ordered In0.75Ga0.25Se0.75S0.25 (space group P3m1), under biaxial strain of -1.2% in the (0001) plane by PBE+D3(BJ) → strain-induced change in total energy 2.427 meV/atom, average in-plane stress (tensile positive) -1.073 GPa
YAuS2O8 (space group Amm2) by DFT-LDA → volume 14 A^3/atom
TaGeSi (space group I4mm) by SCAN → mean density of states in a window of roughly ±0.2 eV centred on EF 0.274 states/eV per atom, average band velocity magnitude at EF 7.945 10⁵ m/s
Zn2MgO3 (space group P3m1) by rigid-ion Morse (force field) → volume 12 A^3/atom
ordered Na0.25Li1.75O (space group R-3m) by DFT (PBE) → E_form -1.5 eV per atom
Ni3Pt2Fe5 (space group P4/mmm), under biaxial strain of -1% in the (001) plane by PET-OMat-S (machine-learned potential) → strain-induced change in total energy 2.168 meV/atom, average in-plane stress (tensile positive) -2.947 GPa
ScAlO3 (space group R3c) by MACE-MPA-0 (machine-learned potential) → G_Hill 102.8 GPa, E_VRH 259.0 GPa, elastic modulus C11 367.7 GPa, elastic modulus C12 159.9 GPa, elastic modulus C13 91.52 GPa, elastic modulus C33 249.1 GPa; vs experimental value: ScAlO3 (perovskite, Pnma): shear modulus 140 GPa (isotropic aggregate)
NaAgCl2 (space group R3m) by WC (remark: without LO-TO splitting) → ω_max(Γ) 219 cm^-1
YLaB4C4 (space group P4/m) by DFT (PBEsol) → volume 11 A^3/atom
YAgCs2Cl6 (space group Fm-3m) by MS2 → theoretical minimum vertical band gap 4.431 eV
antiperovskite Sc3BPb by HSE06 hybrid DFT → theoretical energy gap 0.0 eV
CaPbH4 (space group Pmn21) by DFT (PBEsol) → mean density of states in a window of roughly ±0.4 eV centred on EF 0.038 states/eV per atom, G_Hill 17.71 GPa, E_VRH 46.29 GPa, Voigt-Reuss-Hill Poisson ratio ν_VRH 0.307, longitudinal sound speed in the polycrystalline material 3.363 km s⁻¹, shear sound speed (polycrystalline) 1.775 km s⁻¹
ordered In0.2Ga0.8P (space group R3m), external pressure of 1 GPa by DFT (PBEsol) → volume 21 A^3/atom
ordered AlP0.5As0.5 (space group R3m), under biaxial strain of +1.5% in the (0001) plane by DFT (PBEsol) → volume 22 A^3/atom
AgH4GaO4 (space group P2/m) by HSE06@PBE → theoretical minimum vertical band gap 2.778 eV
PtAg3 (space group Pm-3m) by PET-OMat-S (machine-learned potential) → volume 17 A^3/atom
Sr2HfPbO6 (space group Fm-3m) by WC → harmonic average of the effective mass of holes over crystal directions 1.240 mₑ
Fe4Sm2Ba2O11 (space group Cmmm) by PBE+U → E_form -2.6 eV per atom
SnPbZr2O6 (space group Pmm2) by DFT (PBE) → volume 15 A^3/atom
InGaPSb (space group R3m) by PET-OMat-S (machine-learned potential) → E_form -0.1 eV per atom
CrS2 (space group Fd-3m), ε_biax = +3% in the (001) plane, all other strains zero by DFT (PBEsol) → mean distance to the closest neighbouring atom 2.328 Å, shortest S–X distance (X in the first shell) 2.328 Å, maximum first-shell bond length around sulfur 2.341 Å
MnVRbO6 (space group Imma) by SevenNet-0 (machine-learned potential) (remark: without LO-TO splitting) → ω_max(Γ) 704 cm^-1
hcp Hf by DFT (PBEsol) → mean density of states in a window of roughly ±0.2 eV centred on EF 0.786 states/eV per atom, average band velocity magnitude at EF 3.990 10⁵ m/s, G_Hill 56.33 GPa, E_VRH 146.5 GPa, elastic modulus C11 199.7 GPa, elastic modulus C12 86.83 GPa; vs experimental value: shear modulus 56 GPa (hcp), Young's modulus 138 GPa (hcp), C11 181.1 GPa (α, hcp, single crystal, 298 K, adiabatic), C12 77.2 GPa (single crystal, 300 K)
Al2FeLaO6 (space group P4/mmm) by MACE-MPA-0 (machine-learned potential) → G_Hill 37.78 GPa, E_VRH 105.9 GPa, elastic modulus C11 252.2 GPa, elastic modulus C12 145.8 GPa, elastic modulus C13 136.3 GPa, elastic modulus C33 281.1 GPa